Simulation summary

rhombohedral AlInPSb(11-20) surface [R3m], slab thickness = 8.4 Å by HSE06 hybrid DFT → EA 3.77 eV
trigonal Ga₃InS₂Se₂ [P-3m1] by vdW-DF2 → theoretical widest gap in the density of states around E_F 0.847 eV, theoretical gap between the highest occupied and lowest unoccupied levels 0.847 eV
ScAg8 [I4/mmm], (110) surface, 18.3 Å film by r2SCAN meta-GGA → work function Φ 4.16 eV
hexagonal IrSb₂Sc₆(10-10) surface [P-62m], slab thickness = 13.2 Å by HSE06 hybrid DFT → work function Φ 3.15 eV
Pb6SSe3Te2 [P4mm], neutral Se-on-Te antisite (site 1 of 2), 24-atom cell, from the pure elements by rev-vdW-DF2 (remark: doubtful: it includes the strain energy of another functional's geometry) → E_form -0.39 eV
rhombohedral GaIn₂N₅Sc₂ [R3m], neutral Ga-on-In antisite (Ga_In) (site 1 of 2), 30-atom simulation cell by DFT (PBEsol) → avg. 1NN radial relaxation around the defect (+ outward, − inward) -0.097 Å, maximum host-atom displacement 0.357 Å
monoclinic Ir₂Lu₅(001) surface [C2/c], slab thickness = 10.4 Å by HSE06 hybrid DFT (remark: doubtful: it includes the strain energy of another functional's geometry) → surface energy γ 1.33 J/m²
monoclinic AlAu₃In(001) surface [P2₁/m], slab thickness = 16.1 Å by PET-OMAD-S (machine-learned potential) → surface energy γ 0.74 J/m²
cubic Cu₄InLa [F-43m], neutral La-on-Cu antisite (La_Cu), 24-atom simulation cell by r2SCAN meta-GGA → avg. 1NN radial relaxation around the defect (+ outward, − inward) 0.205 Å, maximum host-atom displacement 0.277 Å
rhombohedral B₃V [R-3m], neutral B vacancy (Vac_B) (4-fold site), 32-atom simulation cell by mBEEF → DOS within ~0.4 eV of E_F 0.299 states/eV per atom
orthorhombic GaIrLaY [Amm2] by r2SCAN meta-GGA → average volume per atom 24.2 Å3/atom
rhombohedral K₅LiSb₂(10-10) surface [R-3m], slab thickness = 8.6 Å by r2SCAN meta-GGA → average nearest-neighbor distance 3.147 Å, film thickness (nucleus to nucleus) 11.86 Å, minimum atomic pair distance r_min 2.627 Å
trigonal AlBaHSn [P3m1], neutral Sn vacancy (V_Sn), 36-atom simulation cell by r2SCAN meta-GGA (remark: doubtful) → M_tot per cell 0.500 μB, largest single-site spin moment (m_max) 0.011 μB
triclinic I₄InLiO₁₂ [P-1] by GW (G0W0@r²SCAN) → theoretical bandgap energy 5.28 eV; vs measured: band gap = 4.27 eV (optical diffuse reflectance)
orthorhombic AlAu₂(100) surface [Pnma], slab thickness = 6.8 Å by SOGGA → work function Φ 4.60 eV
tetragonal SSe₂Sn₄Te [P4mm] by DFT (PBEsol) → average volume per atom 27.2 Å3/atom
rhombohedral Cr₃InTe₈V [R3m] by r2SCAN meta-GGA → DOS within ~0.4 eV of E_F 0.314 states/eV per atom, spin polarization near the Fermi level 74.79 %, largest single-site spin moment (m_max) 3.257 μB
orthorhombic Au₄BiIn₂Sb [Pmm2] by BEEF-vdW → average volume per atom 25.5 Å3/atom
rhombohedral Ag₂Br₆Tc [R-3] by optB88-vdW → DOS within ~0.2 eV of E_F 1.084 states/eV per atom
rhombohedral Ag₃Al₂Cu₂ [R3m], Fe at the Cu position (Fe_Cu) (next to 6 Ag and 6 Cu), on 1 of 8 sublattice sites by r2SCAN meta-GGA → length of lattice vector a 2.836 Å, c-axis length 45.91 Å, mean dopant-site bond length (CN = 12) 2.785 Å, relative variation of the volume per atom 0.428 %
orthorhombic Al₆Co₃NiRh₂ [Immm] by DFT (PBEsol) → average bond length from Co to its 8 closest atoms 2.500 Å
TaNb2Mo3 [Pmma], neutral Ta-on-Nb antisite (next to 4 Mo and 4 Nb), 24-atom cell by DFT (PBEsol) → DOS within ~0.4 eV of E_F 0.722 states/eV per atom
monoclinic MnNaO₄Rb₂(010) surface [P2₁/m], slab thickness = 14.9 Å by HSEsol → theoretical bandgap energy 3.15 eV
wurtzite SZn, Ag at the Zn position (Ag_Zn), on 1 of 18 sublattice sites by DFT (PBEsol) → theoretical widest gap in the density of states around E_F 1.913 eV, theoretical gap between the highest occupied and lowest unoccupied levels 0.000 eV; vs measured: undoped SZn (2H, P63mc): band gap = 3.91 eV (2 K, gap at Gamma)